First-principles data

crystal; symmetry; system; method; remark; volume [Å3/atom]; expt.
ZnN6; C2; at 4 GPa; PET-MAD-S 1.6 (machine-learned potential); -; 11.9; -
Ti2PtSe6; C2/m; at 1.5 GPa; r2SCAN+D3(BJ); -; 21.5; -
hexagonal RuSn₈; P6̄2m, #189; -; PET-OMat-S (machine-learned potential); -; 26.2; -
trigonal In₃AlNAs₃; P3m1, #156; -; WC; -; 23.8; -
AgPdSn; F-43m; -; GGA-PBEsol; -; 20.1; -
rhombohedral Sn₅SSe₃Te; R3m, #160; -; GGA-PBEsol; -; 26.7; -
tetragonal Sc₄Pt₃Zn; P4/mmm, #123; -; PET-OMat-S (machine-learned potential); -; 18.2; -
orthorhombic Cu₂GeS₃; Imm2, #44; at 5 GPa; r²SCAN; -; 17.3; -
hexagonal TiSe₂; P6₃mc, #186; -0.8% biaxial strain in the (0001) plane; r2SCAN+D3(BJ); -; 21.9; unstrained TiSe2 (P-3m1): volume 21.80 Å³/atom (diffraction)
monoclinic Co₃Ni₂Cu; C2/m, #12; -; SevenNet-0 (machine-learned potential); -; 11.1; -
tetragonal K₂TeBrCl₅; I4mm, #107; +1.2% uniaxial strain along [100]; PET-OMat-S (machine-learned potential); -; 33.6; -
tetragonal Ti₂IrSi₂; P4/mbm, #127; -; HSE12+SOC; -; 14.3; -
tetragonal Pt₈CuAg; P4/m, #83; -; EAM (force field); -; 14.6; -
rhombohedral In₃GaP₄; R3̄m, #166; at 6 GPa; GGA-PBEsol; -; 18.2; -
tetragonal MgZrZn; P4/nmm, #129; -; BEEF-vdW; -; 20.0; -
monoclinic CdAsI; P2₁/m, #11; +1.5% biaxial strain in the (001) plane; LDA; -; 31.2; -
cubic CdZn; Pm3̄m, #221; -; r²SCAN; -; 18.2; -
Mg2RuCu; P4/mmm; +3% biaxial strain in the (110) plane; optB88-vdW; -; 16.0; -
rhombohedral Y₄PdAu₂Zn; R3̄m, #166; -2% uniaxial strain along [11-20]; r²SCAN; -; 22.4; -
C3H3N7S3; P-1; at 3 GPa; rVV10; doubtful: the cell isn't fully relaxed; 11.8; -
orthorhombic Hf₂TiVO₈; Pmm2, #25; -; r²SCAN; -; 12.5; -
monoclinic InSb; C2/m, #12; -; GGA-PBEsol; -; 26.1; InSb (F-43m): volume 33.98 Å³/atom (diffraction)
rhombohedral Zr₂WTi₂C₅; R3m, #160; -; GGA-PBEsol; -; 11.1; -
tetragonal RuCo₄Al₅; P4/mmm, #123; -; HSE06; -; 11.6; -